HSE predicts that NaAgCdSe2 (P3m1) has a computed band gap E_g of 0.7 eV.
BEEF-vdW predicts that LaCuCdP2 (P3m1) has a computed band gap E_g of 0.4 eV.
HSE gives K₄ZnP₂ (#166) a computed band gap E_g of 1.7 eV.
HSE predicts that Tl2HgGeSe4 (I-42m) has a computed band gap E_g of 1.2 eV. Measurements on Tl2HgGeSe4 (I-42m) find a band gap of 1.28 eV (tetragonal I-42m, 300 K, optical absorption).
r²SCAN predicts that CaSnF₆ (#225) has a computed band gap E_g of 6.7 eV.
an optimally tuned hybrid with spin-orbit coupling gives double perovskite LiLa₂NbO₆ a computed band gap E_g of 5.6 eV.
HSE predicts that half-Heusler LiMgSb (#216) has a computed band gap E_g of 1.7 eV.
HSE gives NaSbSe₂ (#15) a computed band gap E_g of 0.8 eV. As measured, NaSbSe2 (Fm-3m) has a band gap of 1.3 eV (298 K, approximate).
HSE gives NaInSe₂ (#166) a computed band gap E_g of 1.8 eV.